Formula & Symmetry & Case & experimental value & Theory & Remark & Result \\
\hline
Ti3Pt & Pm-3n & Cd substituting for Ti, 8.33% Cd & - & DFT-r2SCAN & - & cell length a 5.045 Å; mean distance between the dopant and its 14 nearest neighbours 2.950 Å; lattice volume change on a per-atom basis 1.350 % \\
copper tantalum telluride & P-43m & - & a = 5.93 Å (X-ray diffraction) & DFT-r2SCAN & - & cell length a 5.961 Å \\
W4PtCuAl10 & Fmmm & Zn substituting for Al (next to 6 Al, 1 Cu, 1 Pt and 4 W), 1 in 20 & - & DFT-r2SCAN & - & cell length a 7.577 Å; unit-cell parameter b 7.558 Å; c 16.50 Å; mean distance between the dopant and its 12 nearest neighbours 2.748 Å; lattice volume change on a per-atom basis -0.219 % \\
Cd$_5$SSe$_4$ & I-4m2 & Ag replacing Cd (site 2 of 3), 1 in 15 & - & DFT-r2SCAN & - & cell length a 4.271 Å; c 30.63 Å; mean distance between the dopant and its 4 nearest neighbours 2.619 Å; lattice volume change on a per-atom basis -0.607 % \\
CrHf$_2$Si$_2$ & P4/mbm & - & - & DFT-PBEsol & - & cell length a 6.416 Å; c 3.802 Å; theoretical density 9.869 g/cm3; mean NN distance 2.497 Å; minimum distance between any two atoms 2.397 Å \\
Ga$_7$Ni$_3$ & Im-3m & Pd replacing Ni, 1 in 12 & - & DFT-r2SCAN & - & cell length a 8.395 Å; mean distance between the dopant and its 9 nearest neighbours 2.567 Å; lattice volume change on a per-atom basis 1.300 % \\
B$_2$Nb$_3$Ru$_5$ & P4/mbm & - & - & DFT-r2SCAN & - & cell length a 9.408 Å; c 2.998 Å \\
GaN$_6$Sc$_4$Y & P2/m & - & - & DFT-r2SCAN & - & cell length a 5.566 Å; unit-cell parameter b 3.208 Å; c 7.892 Å \\
F$_2$Fe$_2$OSe$_2$Sr$_2$ & I4/mmm & - & - & DFT-PBEsol & - & cell length a 4.012 Å; c 18.56 Å; theoretical density 5.545 g/cm3; mean NN distance 2.353 Å; minimum distance between any two atoms 2.006 Å \\
Ag$_2$AuSn & I-4m2 & Cu replacing Au, 1 in 8 & - & DFT-r2SCAN & - & cell length a 4.359 Å; c 7.887 Å; mean distance between the dopant and its 12 nearest neighbours 2.937 Å; lattice volume change on a per-atom basis -1.000 % \\
Co$_5$Fe$_3$Pd$_2$ & P3m1 & Al replacing Fe (site 3 of 3), 11.1% Al & - & DFT-r2SCAN & doubtful: the cells may differ in a second way, such as a distortion that only some of them made, so their differences needn't come from the stated change & cell length a 2.627 Å; c 20.45 Å; mean distance between the dopant and its 12 nearest neighbours 2.599 Å; lattice volume change on a per-atom basis 0.585 % \\
Co$_7$Ti$_5$ & P-3m1 & - & - & DFT-PBEsol & - & cell length a 4.761 Å; c 7.494 Å; theoretical density 7.359 g/cm3; mean NN distance 2.436 Å; minimum distance between any two atoms 2.311 Å \\
Co$_6$FeP$_4$ & P-6m2 & - & - & DFT-r2SCAN & not the ground state & cell length a 6.490 Å; c 3.282 Å \\
Ag$_3$Mg$_2$Sc$_3$ & C2/m & - & - & DFT-r2SCAN & - & cell length a 20.33 Å; unit-cell parameter b 3.379 Å; c 4.923 Å \\
S$_4$SnTi & P3m1 & - & - & r2SCAN+D3(BJ) & - & cell length a 3.544 Å; c 23.47 Å \\
AlIr$_2$SrTa & I-4m2 & Si replacing Al, 1 in 5 & - & DFT-r2SCAN & - & cell length a 4.218 Å; c 11.25 Å; mean distance between the dopant and its 4 nearest neighbours 2.496 Å; lattice volume change on a per-atom basis -0.541 % \\
Cd$_2$MgSe$_6$Zn$_3$ & Cm & Cl replacing Se (next to 3 Cd and 1 Zn), 5.56% Cl & - & DFT-r2SCAN & - & cell length a 15.53 Å; unit-cell parameter b 4.073 Å; c 9.911 Å; mean distance between the dopant and its 4 nearest neighbours 2.704 Å; lattice volume change on a per-atom basis -0.040 % \\
Mo3Ir & Pm-3n & In substituting for Ir, 1 in 8 & - & DFT-r2SCAN & - & cell length a 4.983 Å; mean distance between the dopant and its 12 nearest neighbours 2.823 Å; lattice volume change on a per-atom basis 0.948 % \\
titanium disilicide & P3$_2$12 & Ag replacing Ti, 1 in 9 & - & DFT-r2SCAN & - & cell length a 4.726 Å; c 6.566 Å; mean distance between the dopant and its 10 nearest neighbours 2.777 Å; lattice volume change on a per-atom basis 1.083 % \\
Co$_7$Fe & Fm-3m & - & - & DFT-r2SCAN & - & cell length a 7.048 Å \\
La$_7$Mg & Fm-3m & - & - & DFT-r2SCAN & - & cell length a 10.38 Å \\
Ba$_3$MnO$_9$Sb$_2$ & P-3m1 & Mo replacing Sb, 1 in 4 & - & DFT-r2SCAN & - & cell length a 5.821 Å; c 7.133 Å; mean distance between the dopant and its 6 nearest neighbours 1.991 Å; lattice volume change on a per-atom basis 0.185 % \\
InCu3Ga4O8 & Pmm2 & Zn substituting for Ga (site 1 of 2), 1 in 8 & - & DFT-r2SCAN & - & cell length a 2.986 Å; unit-cell parameter b 11.79 Å; c 5.198 Å; mean distance between the dopant and its 6 nearest neighbours 2.083 Å; lattice volume change on a per-atom basis 0.626 % \\
As$_3$Sc$_5$ & P6$_3$/mcm & - & - & DFT-r2SCAN & - & cell length a 7.931 Å; c 5.687 Å \\
V2Ir9Zn & P4/mmm & Cr substituting for V, 1 in 8 & - & DFT-r2SCAN & - & cell length a 3.817 Å; c 11.45 Å; mean distance between the dopant and its 12 nearest neighbours 2.670 Å; lattice volume change on a per-atom basis -0.162 % \\
Hf$_4$S$_3$Se$_4$Te & P3m1 & Zr replacing Hf (site 2 of 4), 25% Zr & - & r2SCAN+D3(BJ) & - & cell length a 3.737 Å; c 24.66 Å; mean distance between the dopant and its 6 nearest neighbours 2.629 Å; lattice volume change on a per-atom basis 0.416 % \\
AlCoIrV & F-43m & - & - & DFT-PBEsol & - & cell length a 5.879 Å; theoretical density 10.76 g/cm3; mean NN distance 2.546 Å; minimum distance between any two atoms 2.546 Å \\
beta-barium hexafluorozirconate & - & Cl replacing F (3-fold site), 1 in 24 & - & DFT-PBEsol & - & cell length a 7.596 Å; unit-cell parameter b 11.61 Å; c 5.386 Å; mean distance between the dopant and the closest atom 2.511 Å; lattice volume change on a per-atom basis 0.165 % \\
BaCl$_2$O$_8$ & Fddd & - & a = 7.286, b = 11.688, c = 14.304 Å (298 K, diffraction, on the paper's own axes) & DFT-HSE06 & - & cell length a 7.357 Å; unit-cell parameter b 11.75 Å; c 14.57 Å \\
Al$_7$As$_2$P$_5$ & Cm & Cd replacing Al (site 6 of 7), 1 in 21 & - & DFT-r2SCAN & - & cell length a 17.14 Å; unit-cell parameter b 3.918 Å; c 9.624 Å; mean distance between the dopant and its 4 nearest neighbours 2.536 Å; lattice volume change on a per-atom basis 0.970 % \\
PtSr$_2$Zn$_7$ & C222 & Au replacing Zn (site 4 of 5), 1 in 21 & - & DFT-r2SCAN & - & cell length a 5.989 Å; unit-cell parameter b 6.124 Å; c 10.82 Å; mean distance between the dopant and its 5 nearest neighbours 2.652 Å; lattice volume change on a per-atom basis 0.528 % \\
Ti2MoCo9 & R3m & - & - & DFT-r2SCAN & - & cell length a 5.026 Å; c 18.32 Å \\